Simulation summary

Crystal  Space group  Case  measured  Method  Remark  Result
cobalt phosphoselenide  #31  -  -  revTPSS  -  D(E) averaged from about 0.2 eV below to about 0.2 eV above EF 0.085 states/eV per atom
SnPdTi6  #200  -  -  SCAN+rVV10  -  D(E) averaged from about 0.2 eV below to about 0.2 eV above EF 1.019 states/eV per atom
IrNaK2H6  #225  -  -  AK13  -  mean electronic dielectric constant ε∞ 2.615; directionally averaged long-wavelength refractive index 1.617; Δn (ne − no) 0.000
Zn2HgMgTeSe3  #8  -  -  DFT-PBEsol  -  hole effective mass (harmonic mean over directions) 0.196 m_0; polycrystalline shear modulus in the Voigt-Reuss-Hill approximation 19.18 GPa; Hill-averaged Young's modulus 51.30 GPa; ω_max(Γ) of the simulation cell 295.6 cm⁻¹; energy of mixing ΔE_mix (reference states: MgHgZn2Se4 and MgHgZn2Te4, both in space group I-42m) 8.698 meV per atom; Hill-averaged Poisson ratio 0.337
Li2Na4PSb  #38  -  -  PET-OMat-S (machine-learned potential)  -  lowest ω_opt(Γ) (< 0 if imaginary) 67.86 cm⁻¹
Ga3Zn3V  #166  -  -  r²SCAN+SOC  -  D(E) averaged from about 0.2 eV below to about 0.2 eV above EF 0.250 states/eV per atom
IrTiGe  #216  -  IrTiGe (Pnma): band gap = 0 eV (a metal, no gap)  DFT-HSE06  -  computed Eg 0.0 eV
PbSe  P63/mmc  -  PbSe (Fm-3m): volume = 28.71 Å³/atom (diffraction)  GFN1-xTB (tight binding)  -  volume per atom 26 A^3/atom
TiSi4TaC6  #156  biaxially strained by +1.2% in the (10-10) plane  -  DFT-PBEsol  doubtful  bulk resistivity at room temperature 155 μΩ-cm
La3As2Se  Immm  -  -  DFT-r2SCAN  -  volume per atom 29 A^3/atom
GaAgW  #129  -  -  DFT-PBEsol  -  computed Eg 0.0 eV
Al3GaP3As  #38  -  -  BEEF-vdW  -  heat of formation -0.6 eV atom⁻¹